First-principles data

crystal; space group; system; functional; remark; calculated bandgap energy [eV]; observed
ZnCu2SiTe2S2; Fmm2; -; HSE06; -; 1.0; -
stannite SnHgCu2S4; -; -; HSE06; -; 0.7; band gap = 0.83 eV (powder, UV/Vis/NIR diffuse reflectance)
Mg2Ge2As3P; C2; start: r²SCAN; GW (G0W0@r2SCAN); -; 2.1; -
In2TeS4; I4/m; -; DD-r2SCANH with spin-orbit coupling; -; 2.7; -
Ga4In2O9; P-3c1; -; G0W0 with spin-orbit coupling; -; 4.1; -
GaFeNd3Se7; P63; -; HSE06; 4f levels left out; 2.4; -
ZrPbO4; P21212; -; r2SCAN; -; 1.8; -
clinoenstatite (MgSiO3); -; start: r²SCAN; GW (G0W0@r2SCAN); -; 8.4; MgSiO3 (enstatite, Pbca): band gap = 8.8 eV (300 K, normal-incidence specular reflectance)
Ga3Ru; P42/mnm; -; HSE06; -; 0.8; -
ordered Mg0.2Cd0.8Te; I-4m2; -; r2SCAN+rVV10; -; 1.5; -
Lu8CuGe3O20; P1; -; r2SCAN; -; 0.7; -
NaTbSi2O6; P-1; -; HSE06; 4f levels left out; 6.0; -
Ga2PtGd; Cmcm; -; r2SCAN; -; 0.0; -
AgGa24B7N32; P1; -; r2SCANh; -; 1.0; -
MgPbF4; Cmc21; -; r2SCAN+rVV10; -; 5.4; -
AuCN; P6mm; -; evGW0; -; 2.3; -
Na4SiO4; P-1; -; HSE06; -; 5.0; -
Ge4SiSe6; Cc; -; G0W0 with spin-orbit coupling; -; 1.8; -
SnLa3N2; P63/mmc; -; HSE06; -; 0.0; -
ordered W0.875Mo0.125Se2; P-6m2; -; DD-RSH-CAM with spin-orbit coupling; -; 1.4; -
Nb3Ba4O10; I4/mmm; -; r2SCAN; -; 0.0; -
In32Hg7AgSe24; P1; -; r2SCAN+rVV10; -; 0.0; -
ordered Cd0.0625Zn0.9375GeAs0.5P1.5; P1; -; r2SCANh; -; 1.8; -
PbAlO(BO3); Pnma; -; HSE06; -; 4.2; -